DFT results

La4RhGe3 in Pmm2, no. 25
functional: DFT (r2SCAN)
cell volume per atom: 26.2 Å^3/atom

Pt2Cu2ZnGa2 in C2/m, no. 12
functional: DFT (r2SCAN)
cell volume per atom: 13.8 Å^3/atom

Mg2Pd21P6 in Fm-3m, no. 225
functional: DFT (r2SCAN)
cell volume per atom: 14.9 Å^3/atom

Mg14NiMnO16 in P4/mmm, no. 123
functional: r²SCAN+U
cell volume per atom: 9.4 Å^3/atom

Zr3Pt2 in P4/mbm
functional: DFT (r2SCAN)
cell volume per atom: 19.9 Å^3/atom

LiBaNpO5 in C2/c
functional: DFT (r2SCAN)
cell volume per atom: 16.1 Å^3/atom

KAlSiS4 in I-4, no. 82
functional: r²SCAN+rVV10
cell volume per atom: 25.5 Å^3/atom

Sr3MnFeO7 in I4mm, no. 107
functional: r²SCAN+U
cell volume per atom: 12.2 Å^3/atom

trigonal Ti2C in R-3m, no. 166
functional: DFT (r2SCAN)
cell volume per atom: 13.2 Å^3/atom

Ca2CoAgN in P4/mmm
functional: DFT (r2SCAN)
cell volume per atom: 18.2 Å^3/atom

In3S4 in P-43m
functional: r²SCAN+rVV10
cell volume per atom: 27.1 Å^3/atom
measured: In3S4 (Fd-3m): volume 22.02 Å³/atom (diffraction)

C8H6O6Pb in P-1
functional: r²SCAN+rVV10
cell volume per atom: 9.7 Å^3/atom
measured: volume 10.35 Å³/atom (293 K, diffraction)

TaSbO4 in Pc
functional: DFT (r2SCAN)
cell volume per atom: 13.7 Å^3/atom
measured: TaSbO4 (Pnna): volume 13.37 Å³/atom (diffraction)

Eu2Cl5 in C2/c
functional: r²SCAN+rVV10
cell volume per atom: 25.0 Å^3/atom

BaRh2GeP in I4mm, no. 107
functional: DFT (r2SCAN)
cell volume per atom: 20.9 Å^3/atom

C7H11NO5 in P-1, no. 2
functional: r²SCAN+rVV10
cell volume per atom: 8.5 Å^3/atom
measured: volume 9.05 Å³/atom (295 K, diffraction)

BaPuTi2O6 in P4/mmm
functional: r²SCAN+U
cell volume per atom: 12.4 Å^3/atom

CsTmSnCl6 in P312
functional: r²SCAN+rVV10
cell volume per atom: 35.9 Å^3/atom

K2PdTeS in Imm2, no. 44
functional: r²SCAN+rVV10
cell volume per atom: 27.9 Å^3/atom

LaCoAuGe2 in I-4m2, no. 119
functional: DFT (r2SCAN)
cell volume per atom: 19.3 Å^3/atom

C13H8O3S in C2/c
functional: r²SCAN+rVV10
cell volume per atom: 9.6 Å^3/atom

CrAsSe in P2_13, no. 198
functional: DFT (r2SCAN)
cell volume per atom: 19.2 Å^3/atom

La2Co5Si4 in Fmmm
functional: DFT (r2SCAN)
cell volume per atom: 15.7 Å^3/atom

AgCo5S8 in F-43m, no. 216
functional: DFT (r2SCAN)
cell volume per atom: 15.7 Å^3/atom